- wurtzite zinc sulfide (space group P63mc), (11-20) biaxial strain, ε = -1%: Stillinger-Weber (force field) mean atomic volume 19.6 Å³ per atom; vs experiment: unstrained ZnS (P63mc): volume = 19.81 Å³/atom (diffraction)
- Ti2CS MAX phase, at 10 GPa: r²SCAN DOS near E_F (about ±0.2 eV) 0.236 states/eV per atom
- ordered Sc0.5Al0.5N (space group R-3m), (0001) biaxial strain, ε = -2.4%: GGA-PBEsol out-of-plane strain ε_⊥ for the (0001) orientation 0.894 %
- SnGeSi4 (space group I-4m2), (001) biaxial strain, ε = +3%: PET-OMAD-S (machine-learned potential) energy relative to the unstrained structure 12.99 meV/atom, average in-plane stress (σ_xx + σ_yy)/2 (tensile > 0) 3.016 GPa
- fluorite-type lutetium dihydride, (001) biaxial strain, ε = +0.75%: vdW-DF-cx mean atomic volume 10.3 Å³ per atom; vs experiment: unstrained LuH2 (Fm-3m): volume = 10.62 Å³/atom (diffraction)
- 3R-copper aluminum oxide: LDA mean atomic volume 9.6 Å³ per atom; vs experiment: volume = 10.04 Å³/atom (diffraction)
- anti-CdI2-type dititanium oxide: GGA-PBEsol DOS near E_F (about ±0.2 eV) 0.365 states/eV per atom, average Fermi velocity 3.621 10⁵ m/s, polarization-averaged intraband plasma energy 3.628 eV, in-plane Drude plasma frequency 2.971 eV, intraband plasma energy for polarisation parallel to the c axis 4.674 eV, ρ_0λ averaged over transport directions 16.22 10⁻¹⁶ Ω m²
- fluorite-type nickel disilicide, at 5 GPa: LDA DOS near E_F (about ±0.2 eV) 0.290 states/eV per atom, average Fermi velocity 6.574 10⁵ m/s
- ZrIrSi3 (space group I4mm): GGA-PBEsol mean atomic volume 15.9 Å³ per atom
- c-boron phosphide, strained +1.12% in shear between [110] and [001]: GGA-PBEsol direction-averaged hole mass m_h (harmonic mean) 0.279 m₀, Voigt–Reuss–Hill shear modulus 163.3 GPa, Young's modulus E in the Hill approximation 370.7 GPa, energy relative to the unstrained structure 0.846 meV/atom, τ 2.100 GPa; vs experiment: unstrained BP (F-43m): shear modulus = 136 GPa, Young's modulus = 324 GPa
- wurtzite BeO (space group P63mc), -1.5% biaxial strain in the (0001) plane: GGA-PBE calculated E_g^dir 7.652 eV; vs experiment: unstrained BeO (wurtzite, P63mc): band gap = 10.6 eV
- YRh3C (space group Pm-3m): GGA-PBEsol heat of formation -0.53 eV atom⁻¹
- cubic mercury telluride (space group F-43m): PET-OMAD-S (machine-learned potential) ν (Hill average) 0.392, longitudinal wave velocity of the polycrystalline aggregate 2.499 km s⁻¹, transverse elastic wave velocity in the polycrystal 1.054 km s⁻¹, Debye temperature from elastic constants 108.8 K; vs experiment: Poisson's ratio = 0.344 (isotropic average of measured elastic constants), longitudinal speed of sound = 2.76 km/s (298 K), Debye temperature = 143 K (zincblende, T → 0 limit, from elastic constants, ultrasonic pulse superposition)
- Hf2ZrC2N (space group I4mm): rev-vdW-DF2 DOS near E_F (about ±0.2 eV) 0.201 states/eV per atom
- KO3Br (space group R3m): LDA direction-averaged hole mass m_h (harmonic mean) 1.044 m₀
- Pt2Al3 (space group P-3m1), (0001) biaxial strain, ε = +3%: r²SCAN energy relative to the unstrained structure 27.21 meV/atom, average in-plane stress (σ_xx + σ_yy)/2 (tensile > 0) 8.761 GPa
- ordered Mg0.5Cd0.5Te (space group P3m1): PET-OMAD-S (machine-learned potential) mean atomic volume 33.8 Å³ per atom
- ZrTaC2 (space group P4/nmm): GGA-PBEsol mean atomic volume 11.8 Å³ per atom
- GaAl2N2As (space group I-4m2): GGA-PBE mean atomic volume 14.6 Å³ per atom
- ordered Ge0.75Si0.25 (space group P-4m2), (001) biaxial strain, ε = +1.5%: GGA-PBE energy relative to the unstrained structure 4.068 meV/atom, average in-plane stress (σ_xx + σ_yy)/2 (tensile > 0) 1.838 GPa
- TaNb2N3 (space group P-62m), lattice parameters set to TaW2N3 values: GGA-PBEsol DOS near E_F (about ±0.2 eV) 0.081 states/eV per atom
- rock-salt barium telluride: GGA-PBEsol theoretical density 5.225 g/cm^3, ⟨d_NN⟩ 3.479 Å, lattice parameter a 6.957 Å, mean bond length between the Ba site and its 6 nearest neighbours 3.479 Å; vs experiment: density = 5.13 g/cm³ (298 K), a = 7 Å (cF8)
- Li3Sb (lithium antimonide) (space group Fm-3m): GGA-PBEsol Voigt–Reuss–Hill shear modulus 27.88 GPa, Young's modulus E in the Hill approximation 65.68 GPa, elastic stiffness constant C11 48.84 GPa, elastic stiffness constant C12 26.55 GPa, elastic stiffness constant C44 50.61 GPa
- CaZn2As2 (space group P-3m1): GGA-PBEsol calculated E_g^dir 0.437 eV
- L12 ScGa3: r²SCAN mean atomic volume 16.9 Å³ per atom; vs experiment: volume = 17.17 Å³/atom (diffraction)
- B2 rubidium chloride: GGA-PBE bulk modulus B_0 17 GPa; vs experiment: bulk modulus = 18.2 GPa (CsCl structure, high-pressure phase, equation-of-state fit extrapolated to zero pressure, high-pressure X-ray diffraction)
- defect chalcopyrite cadmium indium selenide (space group I-4): LDA mean atomic volume 26.8 Å³ per atom
- Y3TlZn2 (space group P-3m1): GGA-PBEsol heat of formation -0.38 eV atom⁻¹
- CaC2-type lanthanum dicarbide: PET-OMat-S (machine-learned potential) mean atomic volume 17.1 Å³ per atom; vs experiment: volume = 16.95 Å³/atom (diffraction)
- wurtzite mercury sulfide: GGA-PBEsol bulk modulus B_0 60 GPa; vs experiment: HgS (cinnabar, P3121): bulk modulus = 19.4 GPa (diamond-anvil powder XRD)
- SnSi5 (space group I-4m2), -3% biaxial strain in the (001) plane: PET-MAD-S 1.6 (machine-learned potential) energy relative to the unstrained structure 16.96 meV/atom, average in-plane stress (σ_xx + σ_yy)/2 (tensile > 0) -4.207 GPa
- SrAlGeH (space group P3m1): GGA-PBEsol elastic stiffness constant C33 60.80 GPa, elastic stiffness constant C44 43.28 GPa, ν (Hill average) 0.181, longitudinal wave velocity of the polycrystalline aggregate 5.106 km s⁻¹, transverse elastic wave velocity in the polycrystal 3.186 km s⁻¹, Debye temperature from elastic constants 393.6 K